Calculated properties

When orthorhombic ScB3As4 [Imm2, No. 44] (at 3 GPa) is calculated with rVV10, the DOS near E_F (about ±0.2 eV) is 0.546 states/eV per atom.
When trigonal erbium aluminum germanide ErAl2Ge2 [P-3m1, No. 164] is calculated with PBE, the DOS near E_F (about ±0.2 eV) is 3.405 states/eV per atom, the spin polarisation near the Fermi level is -94.87 % and the largest on-site spin moment is 2.377 μB.
When rhombohedral rhenium molybdenum sulfide ReMoS4 [R3m, No. 160] is calculated with LAK, the DOS near E_F (about ±0.2 eV) is 0.617 states/eV per atom.
We ran optB88-vdW on NbN [Fm-3m] and found that its DOS near E_F (about ±0.2 eV) is 0.475 states/eV per atom, its average Fermi velocity is 8.172 10⁵ m/s, its Hill-averaged shear modulus G_H is 126.9 GPa, its VRH Young's modulus is 334.4 GPa, its C11 is 653.5 GPa and its C12 is 132.8 GPa. When it is measured, the shear modulus is 165 GPa (Voigt average of elastic constants measured by neutron scattering), the Young's modulus is 360 GPa (cubic, 298 K), the C11 is 608 GPa (295 K, neutron scattering) and the C12 is 134 GPa (295 K, neutron scattering).
We ran LDA on tetragonal strontium zirconium ruthenium oxide Sr2ZrRuO6 [I4/m, No. 87] (+1.5% uniaxial strain along [100], other dimensions held) and found that its DOS near E_F (about ±0.2 eV) is 0.304 states/eV per atom, its spin polarisation near the Fermi level is -76.64 % and its largest on-site spin moment is 1.316 μB.
We ran LDA on RuNiGe4 [R-3m] and found that its DOS near E_F (about ±0.2 eV) is 0.501 states/eV per atom.
When hexagonal ordered CuSe0.25Te0.75 [P-6m2, No. 187] is calculated with PBE, the DOS near E_F (about ±0.2 eV) is 0.418 states/eV per atom.
We ran r2SCAN on CSi5 [P3m1] and found that its DOS near E_F (about ±0.2 eV) is 0.066 states/eV per atom, its Hill-averaged shear modulus G_H is 72.93 GPa, its VRH Young's modulus is 178.8 GPa, its C11 is 188.6 GPa, its C12 is 55.25 GPa and its C13 is 55.31 GPa.
We ran r2SCAN on tetragonal Ge2C [I4/mmm, No. 139] (remark: doubtful) and found that its DOS near E_F (about ±0.2 eV) is 0.378 states/eV per atom.
We ran LDA on orthorhombic niobium hafnium molybdenum carbide NbHf2MoC4 [Cmm2, No. 35] and found that its DOS near E_F (about ±0.2 eV) is 0.690 states/eV per atom.
When rhombohedral VWCN [R3m, No. 160] (+2% uniaxial strain along [0001], other dimensions held) is calculated with PW91, the DOS near E_F (about ±0.2 eV) is 0.450 states/eV per atom, the average Fermi velocity is 4.373 10⁵ m/s, the strain-induced change in total energy is 4.635 meV per atom and the longitudinal stress in uniaxial tension (+) or compression (−) is 7.396 GPa.
We ran r2SCAN on orthorhombic ZnB4Sn [Pmmm, No. 47] and found that its DOS near E_F (about ±0.2 eV) is 0.202 states/eV per atom.
We ran r2SCAN+rVV10 on monoclinic chromium iron chloride CrFeCl4 [Cm, No. 8] and found that its DOS near E_F (about ±0.2 eV) is 0.486 states/eV per atom, its spin polarisation near the Fermi level is -61.10 % and its largest on-site spin moment is 3.732 μB.
When monoclinic GeC [Cm, No. 8] (+2.4% uniaxial strain along [010], other dimensions held) is calculated with GFN1-xTB (tight binding), the DOS near E_F (about ±0.2 eV) is 0.182 states/eV per atom, the strain-induced change in total energy is 6.260 meV per atom and the longitudinal stress in uniaxial tension (+) or compression (−) is 6.180 GPa.
When rutile VO2 [P42/mnm, No. 136] is calculated with RPBE, the DOS near E_F (about ±0.2 eV) is 0.534 states/eV per atom, the spin polarisation near the Fermi level is 99.49 % and the largest on-site spin moment is 1.074 μB.
When MoP [P-6m2] (at 5 GPa) is calculated with WC, the DOS near E_F (about ±0.2 eV) is 0.388 states/eV per atom and the average Fermi velocity is 6.240 10⁵ m/s.
We ran PBE+U on orthorhombic gallium vanadium selenide GaVSe4 [Cmmm, No. 65] and found that its DOS near E_F (about ±0.2 eV) is 0.529 states/eV per atom, its spin polarisation near the Fermi level is 13.74 % and its largest on-site spin moment is 1.686 μB.
We ran SCAN on tetragonal PtPbSeTe [P4/mmm, No. 123] and found that its DOS near E_F (about ±0.2 eV) is 0.402 states/eV per atom and its average Fermi velocity is 10.12 10⁵ m/s.
We ran LDA on AuNiO2 [P63/mmc] (+1.5% uniaxial strain along [1-100]) and found that its DOS near E_F (about ±0.2 eV) is 0.615 states/eV per atom, its spin polarisation near the Fermi level is 39.51 % and its largest on-site spin moment is 0.401 μB.
When tetragonal tungsten iridium oxide WIrO6 [P4/mmm, No. 123] (-2.4% uniaxial strain along [001]) is calculated with r2SCAN, the DOS near E_F (about ±0.2 eV) is 0.368 states/eV per atom, the strain-induced change in total energy is 15.85 meV per atom and the longitudinal stress in uniaxial tension (+) or compression (−) is -16.04 GPa.
When L10 CoPt [P4/mmm] is calculated with PBEsol, the DOS near E_F (about ±0.2 eV) is 1.108 states/eV per atom, the average Fermi velocity is 3.874 10⁵ m/s, the spin polarisation near the Fermi level is -61.95 % and the largest on-site spin moment is 1.817 μB. Experiment gives it an ordered moment of 1.7 μB (for Co, on a powder).
We ran PBEsol on TaOTe [Cmmm] and found that its DOS near E_F (about ±0.2 eV) is 0.644 states/eV per atom.
We ran TPSS on Ta [Im-3m] and found that its DOS near E_F (about ±0.2 eV) is 1.351 states/eV per atom and its average Fermi velocity is 5.886 10⁵ m/s.
When Pb3SiS [P3m1] (at 2 GPa) is calculated with PBEsol, the DOS near E_F (about ±0.2 eV) is 0.532 states/eV per atom.